Computed values

PET-OMAD-S+D3(BJ) (machine-learned potential) run on TiSrO3 in R-3c finished: volume = 11.5 Å³/atom [expt.: TiSrO3 (Pm-3m): volume 11.91 Å³/atom (diffraction)]